Fe3CuSi4 (R3, No. 146) by PET-OMat-S (machine-learned potential) => shear modulus (Hill average) 104.4 GPa, Young's modulus (Hill average) 266.4 GPa, elastic constant C11 354.6 GPa, elastic constant C12 123.6 GPa, elastic constant C13 113.2 GPa, elastic constant C33 370.3 GPa
wurtzite zinc monosulfide by PET-OMat-S (machine-learned potential) => shear modulus (Hill average) 34.83 GPa, Young's modulus (Hill average) 90.18 GPa, elastic constant C11 122.9 GPa, elastic constant C12 54.38 GPa, elastic constant C13 41.34 GPa, elastic constant C33 138.3 GPa; vs experiment: shear modulus 33.3 GPa (single crystal), Young's modulus 87.3 GPa (single crystal), C11 131.2 GPa, C12 66.3 GPa, C13 45 GPa (single crystal, ultrasonic), C33 140 GPa (single crystal, ultrasonic)